Calculated properties

According to SevenNet-0 (machine-learned potential), BiPd (Cmc21) (+1.5% uniaxial strain along [100]) has a volume of 22.0 Å³ per atom. When unstrained BiPd (Cmc21) is measured, the volume is 20.90 Å³/atom (diffraction).
According to PBE, Ta4VC5 (C2/m) (at 3 GPa) has a density of states within about 0.2 eV of the Fermi level of 0.362 states/eV per atom.
At the PBEsol level, tetragonal F$_6$KMg$_2$Rb (P4/mmm, tetragonal) shows a mean electron mass of 0.48 electron masses.
At the PBE+D3(BJ) level, tetragonal zinc oxide (ZnO) (P4/nmm, tetragonal) shows a lowest optical phonon at the zone centre (negative if imaginary) of -199.5 cm⁻¹.
According to r²SCAN, cubic aluminum (Al) (Fm-3m, cubic) has a density of states within about 0.2 eV of the Fermi level of 0.363 states/eV per atom, a mean Fermi velocity of 15.24 10⁵ m/s and a Young's modulus (Hill average) of 120.2 GPa. Experiment gives it a Young's modulus of 70 GPa (fcc).
At the SevenNet-0 (machine-learned potential) level, tetragonal K$_2$S$_6$TaV (P4/mmm, tetragonal) shows a bulk modulus of 67 GPa.
According to PBE, trigonal PbS$_2$Sn (P3m1, trigonal) (lattice fixed to that of PbZnS$_2$) has a density of states within about 0.2 eV of the Fermi level of 0.374 states/eV per atom and a mean Fermi velocity of 3.828 10⁵ m/s.
According to PBEsol, orthorhombic NbO$_8$W$_3$ (Cmmm, orthorhombic) has a lattice constant a of 6.989 Å, a lattice constant b of 6.998 Å, a lattice constant c of 5.510 Å, a density of 9.518 g/cm³, a mean distance to the nearest neighbour of 1.990 Å and a shortest distance from O to its first shell of neighbours of 1.939 Å.